In4AuSb5 (space group Cm) | PBE | computed band-gap energy: 0.00 eV
fcc titanium | PET-OMat-S (machine-learned potential) | volume: 17.2 Å³/atom [observed: Ti (P63/mmc): volume 17.64 Å³/atom (diffraction)]